DFT results

Pd2AuCu2 [C2/m] | PET-OMat-S (machine-learned potential) | G_VRH 40.81 GPa | Young's modulus (Voigt–Reuss–Hill average) 112.3 GPa | Hill-averaged Poisson ratio 0.375 | polycrystalline longitudinal sound velocity 4.082 km/s | polycrystalline transverse sound velocity 1.824 km/s | θ_D^el 251.0 K
ordered LaSn0.25Ge0.75 [#8], -3% biaxial strain in the (010) plane, other dimensions held | PET-OMat-S (machine-learned potential) (remark: without LO-TO splitting) | top zone-centre optical mode 176 cm-1
In4NP3 [#160] | PET-OMat-S (machine-learned potential) | cell volume per atom 23.7 Å³/atom
rhombohedral BaBiO3, +0.75% biaxial strain in the (11-20) plane | DFT (PBEsol) (remark: doubtful: the cells may differ in a second way, such as a distortion that only some of them made, so their differences needn't come from the stated change) | strain energy -1.398 meV atom⁻¹
Al2C2Ca [#164], -3.6% biaxial strain in the (0001) plane, other dimensions held | hybrid DFT (HSE06) | theoretical band gap E_g 1.60 eV
Au2BaSn2 [#139] | DFT (r2SCAN) | mass density 9.632 g/cm³ | average nearest-neighbor distance 2.977 Å | a-axis length 4.761 Å | unit-cell edge length c 11.69 Å | ⟨d⟩ from the Sn site to its 4 NNs 2.828 Å
Ag3In2La [#65] | PET-MAD-S 1.6 (machine-learned potential) | G_VRH 37.71 GPa | Young's modulus (Voigt–Reuss–Hill average) 96.95 GPa | Hill-averaged Poisson ratio 0.285 | polycrystalline longitudinal sound velocity 3.820 km/s | polycrystalline transverse sound velocity 2.093 km/s | θ_D^el 247.0 K
Ag4ZnCuAl2 [Cmmm] | hybrid DFT (HSE06) (remark: without LO-TO splitting) | top zone-centre optical mode 238 cm-1
antiperovskite Mn3NPt | BEEF-vdW (remark: not the ground state) | lowest q = 0 optical phonon frequency ν_opt (minus sign if imaginary) 131.4 cm-1
ordered Cd0.75Zn0.25O [#139] | MACE-MPA-0 (machine-learned potential) | heat of formation -1.19 eV per atom
As3Ga2In [#44] | DFT (PBEsol) (remark: without LO-TO splitting) | top zone-centre optical mode 258 cm-1
YCuPb5 [P4/mmm] | PET-OMat-S (machine-learned potential) | G_VRH 5.37 GPa | Young's modulus (Voigt–Reuss–Hill average) 15.52 GPa | elastic stiffness c11 49.81 GPa | elastic stiffness c12 49.07 GPa | elastic stiffness c13 37.39 GPa | elastic stiffness c33 71.11 GPa
Ge2NbSi2W [#99] | DFT (PBEsol) | electronic density of states near the Fermi level (within about 0.2 eV) 0.259 states/eV per atom | G_VRH 151.6 GPa | Young's modulus (Voigt–Reuss–Hill average) 358.3 GPa | elastic stiffness c11 312.6 GPa | elastic stiffness c12 141.8 GPa | elastic stiffness c13 95.04 GPa
Hf4SnPbAs6 [I-42m], +1.6% biaxial strain in the (100) plane, other dimensions held | DFT (PBEsol) | average in-plane stress (σ_xx + σ_yy)/2 (tensile > 0) 4.169 GPa
Ag2Cu3Ta [#99] | DFT (PBEsol) (remark: without LO-TO splitting) | top zone-centre optical mode 228 cm-1
tetragonal C2Y [#139], +1% biaxial strain in the (001) plane | DFT (r2SCAN) | cell volume per atom 14.2 Å³/atom; vs experiment: unstrained C2Y (I4/mmm): volume = 13.95 Å³/atom (diffraction)